DFT results

Cs2Cd3Te4 [Ibam], based on the r²SCAN-rVV10 crystal structure by HSE06 -> calculated bandgap 2.47 eV; vs experimental value: band gap 2.45 eV (direct)
KFeO2 (potassium monoferrite) [Pbca] by B3LYP -> mean atomic volume 16.2 Å³ per atom; vs experimental value: volume 15.55 Å³/atom (diffraction)
spinel CuV2S4 by rVV10 -> a-axis lattice constant 9.907 angstrom; vs experimental value: a = 9.8 Å (cubic spinel)
Fe7C3 [Pnma] by BLYP -> mean atomic volume 9.5 Å³ per atom; vs experimental value: volume 9.31 Å³/atom (diffraction)
LaAl [Cmcm] by optB86b-vdW -> ΔE_f -0.43 eV per atom
phenacite-type dilithium tungstate by vdW-DF3-opt2 -> mean atomic volume 13.6 Å³ per atom; vs experimental value: volume 13.61 Å³/atom (diffraction)
LiNiPO4 (lithium nickel phosphate) [Pnma] by HSE06 -> ΔE_f -2.22 eV per atom
Ta5Ge3 [I4/mcm] by r2SCAN0 -> ΔE_f -0.55 eV per atom
wurtzite cadmium(II) selenide, based on the r²SCAN-rVV10 crystal structure by G0W0@r2SCAN, plus r2SCAN's shift by spin-orbit coupling -> calculated bandgap 1.70 eV; vs experimental value: band gap 1.74 eV (α, 298 K)
spinel ZnSc2S4, r²SCAN-relaxed geometry by DD-RSH-CAM with spin-orbit coupling -> calculated E_g (direct) 2.00 eV; vs experimental value: band gap 2.1 eV (powder, 300 K, optical)
L21 Ru2VSi by PET-OMATPES (a learned potential that was trained on r2SCAN), at its own relaxed structure and not DFT's -> ΔE_f -0.63 eV per atom
thio-LISICON Li4GeS4 by BEEF-vdW -> a-axis lattice constant 14.082 angstrom, cell parameter along the b axis 7.780 angstrom, lattice constant c 6.237 angstrom; vs experimental value: a = 14.034, b = 7.755, c = 6.15 Å (diffraction, on the paper's own axes)
L21 Cu2MnAl by revTPSS -> net magnetization 0.88 μ_B/atom; vs experimental value: saturation moment per atom 1.03 μB (L2_1)
GaV4S8 [F-43m] by r2SCAN+rVV10 -> calculated bandgap 0.00 eV; vs experimental value: band gap 0.26 eV (cubic lacunar spinel, single crystal, 300 K, infrared reflectivity)
chalcopyrite silver thioaluminate [I-42d], r²SCAN-relaxed geometry by mTASK -> calculated bandgap 3.96 eV; vs experimental value: band gap 3.19 eV (the energy of the direct band-edge exciton, at 300 K, by thermoreflectance spectroscopy, on a single crystal)
BaMgF4 (barium magnesium tetrafluoride) [Cmc21] by r2SCANh, Reuss's bound, as under hydrostatic pressure -> bulk modulus K 58 GPa; vs experimental value: bulk modulus 60.65 GPa (orthorhombic, 293 K, adiabatic, Hill average of single-crystal constants, ultrasonic pulse)
W18O49 [P2/m] by vdW-DF3-opt2 -> net magnetization 0.00 μ_B/atom
Ca5(PO4)3F [P63/m] by r2SCAN+D4 -> a-axis lattice constant 9.331 angstrom, lattice constant c 6.851 angstrom; vs experimental value: a = 9.364, c = 6.89 Å (fluorapatite, single crystal, flux-grown, near stoichiometric)
hexagonal yttrium indate [P63cm] by PBEsol -> total (electronic + ionic) dielectric constant 13.3; vs experimental value: static permittivity 10 (295 K, impedance spectroscopy)
Ni3V2O8 [Cmce] by HSEsol -> mean atomic volume 10.3 Å³ per atom; vs experimental value: volume 10.65 Å³/atom (diffraction)
Ca4GdO(BO3)3 (calcium gadolinium oxoborate) [Cm] by AM05 -> shear modulus (isotropic average) 42.0 GPa, isotropic modulus of elasticity E 110 GPa, ν (polycrystalline) 0.315, stiffness matrix element C11 162 GPa, stiffness matrix element C12 62.8 GPa, stiffness matrix element C13 76.7 GPa
hcp Gd [P63/mmc] by r2SCANh -> a-axis lattice constant 3.654 angstrom, lattice constant c 5.956 angstrom; vs experimental value: a = 3.629, c = 5.76 Å (hcp, 293 K)
HgTe (mercury(II) telluride) [F-43m] by rev-vdW-DF2 -> shear modulus (isotropic average) 12.0 GPa, isotropic modulus of elasticity E 32.4 GPa, ν (polycrystalline) 0.356, stiffness matrix element C11 46.0 GPa, stiffness matrix element C12 33.1 GPa, stiffness matrix element C13 33.1 GPa; vs experimental value: shear modulus 14.7 GPa, Young's modulus 39.4 GPa (290 K, Hill average from single-crystal stiffnesses), Poisson's ratio 0.344 (isotropic average of measured elastic constants), C11 53.86 GPa (single crystal, 290 K, ultrasonic), C12 36.76 GPa (single crystal, 290 K, ultrasonic)
La3S4 [I-43d] by r2SCAN -> a-axis lattice constant 8.758 angstrom; vs experimental value: a = 8.72 Å
LiI (lithium iodide) [Fm-3m] by r2SCAN+rVV10 -> a-axis lattice constant 5.964 angstrom; vs experimental value: a = 6 Å (rock salt, X-ray diffraction)
orthorhombic terbium manganite by PBE+U -> a-axis lattice constant 5.934 angstrom, cell parameter along the b axis 7.462 angstrom, lattice constant c 5.350 angstrom; vs experimental value: a = 5.831, b = 7.403, c = 5.297 Å (diffraction, on the paper's own axes)
cubic calcium titanium trioxide [Pm-3m] by HSEsol -> mean atomic volume 11.1 Å³ per atom; vs experimental value: CaTiO3 (Pnma): volume 11.18 Å³/atom (diffraction)
AgSbO3 (silver metaantimonate) [Fd-3m], r²SCAN-relaxed geometry by HISS -> calculated E_g (direct) 3.14 eV; vs experimental value: optical gap 2.3 eV (at room temperature, by spectroscopic ellipsometry, on a polished pressed pellet)
phase II caesium nitrate by PBEsol -> ΔE_f -1.12 eV per atom; vs experimental value: formation enthalpy -118.11 kcal/mol (298 K)
monazite cerous phosphate by BLYP -> shear modulus (isotropic average) 44.9 GPa, isotropic modulus of elasticity E 117 GPa, ν (polycrystalline) 0.300, stiffness matrix element C11 209 GPa, stiffness matrix element C12 66.7 GPa, stiffness matrix element C13 67.1 GPa; vs experimental value: shear modulus 58 GPa (polycrystal), Young's modulus 150 GPa (polycrystal)
green phase BaYb2CuO5 by HSEsol -> calculated bandgap 3.00 eV
B2 caesium auride by revTPSS -> a-axis lattice constant 4.237 angstrom; vs experimental value: a = 4.262 Å (diffraction)